First-principles data

trigonal MgZn$_{5}$S$_{6}$ (P3m1, No. 156), Se-on-S substitution (SeS) (site 4 of 6), substitution level 1/18 by PBE => computed widest gap near the Fermi level 2.078 eV, computed gap between filled and empty levels 2.078 eV
tetragonal ordered Mg$_{0.5}$Cd$_{0.5}$Te (P$\bar{4}$m2, No. 115), Bi-on-Te substitution (BiTe), substitution level 1/16 by rSCAN => computed widest gap near the Fermi level 1.614 eV, computed gap between filled and empty levels 0.000 eV
triclinic W$_{3}$MoS$_{4}$Se$_{4}$ (P1, No. 1), neutral Se monovacancy (VSe) (site 4 of 4), 24 atoms/cell by GFN1-xTB (tight binding) => computed widest gap near the Fermi level 0.234 eV, computed gap between filled and empty levels 0.234 eV
trigonal Cd$_{2}$HgSeTe$_{2}$ (P3m1, No. 156), neutral antisite Hg on the Se sublattice (HgSe), 24 atoms/cell by HSE06+D3(BJ) => computed widest gap near the Fermi level 0.388 eV
α-silicon nitride (P31c, No. 159), C-on-N substitution (CN) (site 4 of 4), substitution level 1/16 by PBE+D3(BJ) => computed widest gap near the Fermi level 3.115 eV, computed gap between filled and empty levels 1.313 eV [lab value: undoped Si3N4 (P31c): optical gap = 5.6 eV (powder, diffuse reflectance edge)]
tetragonal ordered NaBr$_{0.75}$Cl$_{0.25}$ (P4/mmm, No. 123), neutral Xe interstitial defect (Xe$_{\mathrm{i}}$), biaxially strained by +1% in the (001) plane, cell of 32 atoms by HSE06@PBE => computed widest gap near the Fermi level 4.910 eV, computed gap between filled and empty levels 4.910 eV
orthorhombic aluminium niobate (Cmmm, No. 65), As-on-O substitution (AsO) (next to 1 Al and 2 Nb), substitution level 1/16 by HSE03 (remark: doubtful) => computed widest gap near the Fermi level 0.965 eV
trigonal Si$_{6}$GeC$_{5}$ (P31m, No. 157), Bi-on-Si substitution (BiSi) (site 2 of 3), 16.7% Bi-doped by SCAN => computed widest gap near the Fermi level 0.570 eV, computed gap between filled and empty levels 0.000 eV
WMo3S8 (P1) by PBE+D3(BJ) => computed widest gap near the Fermi level 0.789 eV, computed gap between filled and empty levels 0.789 eV
rhombohedral AlBN$_{2}$ (R3m, No. 160), neutral N monovacancy (VN) (next to 1 Al and 3 B), 28 atoms/cell by PBE0 (remark: doubtful: the moment doesn't fit the electron count, so bands are partly filled on this k-mesh) => computed widest gap near the Fermi level 1.107 eV, computed gap between filled and empty levels 0.000 eV, net spin moment of the cell 0.750 μB, largest spin moment on one atom 0.082 μB
InPS4 (I-4), neutral S interstitial, 30-atom cell by HSE06 => computed widest gap near the Fermi level 2.725 eV, computed gap between filled and empty levels 2.725 eV [lab value: undoped InPS4 (I-4): band gap = 3.44 eV]
tetragonal ordered AlAs$_{0.5}$Sb$_{0.5}$ (P$\bar{4}$m2, No. 115) by MS2 => computed widest gap near the Fermi level 1.115 eV, computed gap between filled and empty levels 1.115 eV
monoclinic silicon dioxide (C2, No. 5), Al-on-Si substitution (AlSi) (site 1 of 3), substitution level 1/8 by PBEsol => computed widest gap near the Fermi level 5.453 eV, computed gap between filled and empty levels 0.141 eV [lab value: undoped SiO2 (amorphous): band gap = 8.9 eV (approximate)]
vacancy-ordered double perovskite K2PtBr6 (Fm-3m), S substituting for Br, 1 in 24 by PBE => computed widest gap near the Fermi level 0.285 eV, computed gap between filled and empty levels 0.000 eV
ferroelectric lithium tantalate (R3c, No. 161), Pd-on-Li substitution (PdLi), substitution level 1/8 by B3LYP (remark: doubtful) => computed widest gap near the Fermi level 1.585 eV [lab value: undoped LiTaO3 (R3c): band gap = 4.7 eV]
hexagonal TiSiC$_{2}$ (P6$_{3}$mc, No. 186) by r²SCAN => computed widest gap near the Fermi level 1.202 eV, computed gap between filled and empty levels 1.202 eV
orthorhombic In$_{2}$GaPAs$_{2}$ (Imm2, No. 44), neutral antisite As on the P sublattice (AsP), 30 atoms/cell by HSE03 => computed widest gap near the Fermi level 0.735 eV, computed gap between filled and empty levels 0.735 eV
rhombohedral GeSb$_{2}$Se$_{4}$ (R3m, No. 160), S-on-Se substitution (SSe) (next to 6 Sb), substitution level 1/16 by HSE06@PBE => computed widest gap near the Fermi level 0.668 eV, computed gap between filled and empty levels 0.668 eV
rhombohedral Cd$_{3}$ZnSeTe$_{3}$ (R3m, No. 160), neutral antisite Te on the Zn sublattice (TeZn), 32 atoms/cell by HSEsol => computed widest gap near the Fermi level 0.505 eV, computed gap between filled and empty levels 0.505 eV
monoclinic Si$_{2}$CO$_{6}$ (C2, No. 5) by LDA => computed widest gap near the Fermi level 6.353 eV, computed gap between filled and empty levels 6.353 eV
rhombohedral Zn$_{2}$HfSnO$_{6}$ (R3, No. 146) by PBEsol => computed widest gap near the Fermi level 2.628 eV, computed gap between filled and empty levels 2.628 eV
zinc-blende cadmium(II) sulfide, neutral S monovacancy (VS), 32 atoms/cell by PBEsol => computed widest gap near the Fermi level 1.803 eV, computed gap between filled and empty levels 1.803 eV [lab value: undoped CdS (sphalerite, F-43m): band gap = 2.42 eV (298 K)]
trigonal WMoS$_{3}$Se (P3m1, No. 156) by GFN1-xTB (tight binding) => computed widest gap near the Fermi level 1.293 eV, computed gap between filled and empty levels 1.293 eV
tungsten disulphide, 2D form by HSE06 => computed widest gap near the Fermi level 2.530 eV, computed gap between filled and empty levels 2.530 eV